First-principles data

Calculations on ordered Ga₀.₅Al₀.₅Sb (F-43m, #216) with PET-OMat-S (machine-learned potential) yield a ΔEf of -0.1 eV per atom.
Calculations on MoAg (Pm-3m, #221) with DFT-PBE (remark: doubtful) yield an average band velocity magnitude at EF of 4.106 10⁵ m/s.
With DFT-PBEsol, we obtain for ordered Hf₀.₅Zr₀.₅Si₀.₅Ge₀.₅ (Pm, #6) a volume per atom of 17 Å^3/atom.
With LAK, we obtain for Li₃BiSe₃ (R3c, #161) a calculated Eg^dir of 2.780 eV.
Calculations on HfTiO4 (I-4m2) (+2% uniaxial strain along [001], other dimensions held) with DFT-PBEsol yield a calculated Eg^dir of 2.492 eV.
Calculations on CoCuSbP (P3m1, #156) (biaxially strained by +1% in the (11-20) plane) with RPBE yield a volume per atom of 17 Å^3/atom.
With DFT (LDA), we obtain for PtPdSi (P-62m, #189) (biaxially strained by -1.5% in the (0001) plane) an average DOS within approximately ±0.2 eV of the Fermi level of 0.181 states/eV per atom, a strain energy of 4.161 meV atom⁻¹ and a mean in-plane normal stress in the tension-positive convention of -3.413 GPa.
With DFT (LDA), we obtain for CuAsF₄ (Cmmm, #65) (at p = 12 GPa) a volume per atom of 11 Å^3/atom.
With revPBE+SOC, we obtain for YScGaN3 (P3m1) (-2.4% biaxial strain in the (0001) plane) a calculated Eg^dir of 1.685 eV.
Experiment gives unstrained HfSiO4 (amorphous) a static permittivity of 15. Calculations on HfSiO₄ (F-43m, #216) (biaxially strained by -1% in the (001) plane) with DFT-PBE yield a total (electronic + ionic) dielectric constant of 4.
Calculations on CsGeClI₂ (Pmmm, #47) with PBEsol0 yield a calculated Eg^dir of 3.349 eV.
Calculations on Pd₃PtAl₃Ge (R3, #146) ((0001) biaxial strain, ε∥ = +1.6%, ε⊥ = 0) with PET-OMAD-S (machine-learned potential) yield a strain energy of 7.586 meV atom⁻¹ and a mean in-plane normal stress in the tension-positive convention of 5.055 GPa.
Calculations on ordered Ti₀.₇₅Hf₁.₂₅C (P3m1, #156) with PET-OMat-S (machine-learned potential) yield a ΔEf of -0.6 eV per atom.
With PET-MAD-S 1.6 (machine-learned potential), we obtain for Sc₂AlBiO₆ (R3, #146) (biaxially strained by +2% in the (0001) plane) a volume per atom of 12 Å^3/atom.
Calculations on Rb₂PbSnF₆ (P4/mmm, #123) with SevenNet-0 (machine-learned potential) (remark: without LO-TO splitting) yield a highest phonon wavenumber at q = 0 (without LO–TO splitting) of 347 cm⁻¹.
Experiment gives unstrained CrTe (P63/mmc) a saturation moment per atom of 1.065 μB (10 K, magnetisation against field). Calculations on NiAs-type CrTe (P63/mmc) (+2% uniaxial strain along [11-20]) with DFT-HSE06 yield a magnetic moment per atom of 2.0 Bohr magnetons per atom.
With DFT-PBEsol, we obtain for Co4B3 (C2/c) (at 10 GPa) a magnetic moment per atom of 0.1 Bohr magnetons per atom.
With SevenNet-0 (machine-learned potential), we obtain for Ta₂Nb₂MoRuN₆ (P-6, #174) a volume per atom of 11 Å^3/atom.
As measured, Sc2Si2O7 (C2/m) at ambient pressure has a volume of 11.47 Å³/atom (diffraction). With DFT-PBEsol, we obtain for pyrochlore-type Sc₂Si₂O₇ (at p = 6 GPa) a volume per atom of 9 Å^3/atom.
Calculations on PbHgSeTe (P6₃mc, #186) (biaxially strained by +2.4% in the (0001) plane) with PET-OMAD-S+D3(BJ) (machine-learned potential) yield a strain energy of 5.940 meV atom⁻¹ and a mean in-plane normal stress in the tension-positive convention of 1.197 GPa.
Calculations on Nb6PtPd (P4/mmm) (on the lattice of V6PtPd) with DFT-PBE yield an average nearest-neighbor distance of 2.626 angstrom and a ⟨dNN⟩ (Nb site, 14-fold coordination) of 2.802 angstrom.
Calculations on ScBP₂ (P3m1, #156) with DFT (LDA) yield an average DOS within approximately ±0.4 eV of the Fermi level of 0.417 states/eV per atom.
Calculations on Fe₅Pt₂Ni₃ (P2/m, #10) (at p = 8 GPa) with DFT-PBE yield a magnetic moment per atom of 1.6 Bohr magnetons per atom.
Calculations on defect chalcopyrite ZnGa₂Se₄ (strained +2.25% in shear between [110] and [001]) with DFT-PBEsol yield an average nearest-neighbor distance of 2.432 angstrom, a minimum distance from Ga to its nearest neighbors of 2.426 angstrom and a d_max from Ga to its first coordination shell of 2.444 angstrom.